Computed values

## Ag2 La1 Mg1 (R-3m)
DFT-r2SCAN results
atomic volume: 24.1 Å3/atom

## cubic BAs (F-43m), P = 6 GPa
PET-OMAD-S (machine-learned potential) results
atomic volume: 13.1 Å3/atom
measured: BAs (F-43m) at ambient pressure: volume 13.63 Å³/atom (diffraction)

## Al1 In2 Mg1 Sr2 (Cm)
DFT-r2SCAN results
atomic volume: 28.9 Å3/atom

## Cd2 Hg2 Mg1 Te5 (Imm2)
MACE-MPA-0 (machine-learned potential) results
atomic volume: 36.5 Å3/atom

## Pb1 Sr1 Te2 (R-3m)
DFT-PBEsol results
atomic volume: 34.9 Å3/atom

## SrCuZnGa2 (I-4m2)
rVV10 results
atomic volume: 20.5 Å3/atom

## Se1 Te2 Y3 (P-3m1)
MS1 results
atomic volume: 27.5 Å3/atom

## Al1 O6 Sr2 Zr1 (Fm-3m)
MACE-MPA-0 (machine-learned potential) results
atomic volume: 12.9 Å3/atom

## Cd1 P2 Pb1 (I-42d)
DFT (LDA) results
atomic volume: 25.5 Å3/atom

## O5 Ta2 (Pmmn)
SevenNet-l3i5+D3(BJ) (machine-learned potential) results
atomic volume: 14.0 Å3/atom
measured: O5 Ta2 (Pmmm): volume 12.73 Å³/atom (diffraction)

## Ge3 Si3 Sn2 (Cm)
DFT-r2SCAN results
atomic volume: 24.5 Å3/atom

## CaScCu2Sn2 (P-3m1)
r2SCAN+SOC results
atomic volume: 21.2 Å3/atom

## Cd3 Hg2 Se1 Te4 (R3m)
PET-OMat-S (machine-learned potential) results
atomic volume: 35.3 Å3/atom

## C3 Hf2 Ta1 (I4/mmm)
DFT-r2SCAN results
atomic volume: 12.0 Å3/atom

## Bi4 Cl4 O1 S1 Se2 (Cm)
DFT (LDA) results
atomic volume: 25.2 Å3/atom

## Pd2InAl2 (C2/m)
DFT-r2SCAN results
atomic volume: 17.4 Å3/atom